With r2SCAN, we obtain for monoclinic RhCu2Al6 (P2/m) a density of electronic states g(E) within roughly 0.2 eV on either side of the Fermi level of 0.300 states/eV per atom.

With GW (G0W0 from PBE), we obtain for fluorite CaF2 a calculated minimum direct energy gap of 11.03 eV. When it is measured, the smallest direct gap is 12.1 eV (far-UV reflectance).

With PBE, we obtain for Y2Al2GeSi (C2/m) an atomic volume of 20.1 Å³ per atom.

With PBE, we obtain for rhombohedral SrCdO2 (R-3m) a C33 of 153.8 GPa, a C44 of 33.38 GPa, a ν (Hill average) of 0.355, a polycrystalline longitudinal sound velocity of 4.768 km s⁻¹, a transverse elastic wave velocity in the polycrystal of 2.263 km s⁻¹ and a ΘD (elastic) of 303.3 K.

With PBE, we obtain for VMoO2 (P-3m1) (remark: doubtful) an atomic volume of 9.7 Å³ per atom.

With LDA, we obtain for ZrW2TiSi4 (Pmm2) (+0.5% biaxial strain in the (100) plane) a calculated VBM–CBM gap of 0.00 eV.

With PBE+D3(BJ), we obtain for monoclinic ordered SnS1.75Se0.25 (Cm) (+2% strain applied along the [001] axis) (remark: doubtful) a harmonic mean of the directional hole effective masses of 0.773 m0.

Calculations on orthorhombic YMn3Fe4O12 (Immm) with PBE+U yield an atomic volume of 10.6 Å³ per atom.

Calculations on monoclinic IrCoGeSi (P21) (-1.5% strain applied along the [100] axis) with LAK (remark: doubtful) yield a density of electronic states g(E) within roughly 0.2 eV on either side of the Fermi level of 0.206 states/eV per atom.

Calculations on monoclinic YScTi2O7 (C2) with PBEsol yield a formation enthalpy of -3.41 eV per atom.

With PBEsol, we obtain for a freestanding sheet of Al3P2N an ionization energy of 4.82 eV.

With PBE, we obtain for monoclinic ordered Zr0.5Ti0.5NbN2 (C2/m) (+1% strain applied along the [100] axis) a maximum distance from Ti to its first-shell neighbors of 2.228 Å and an average transverse strain of -0.305 %.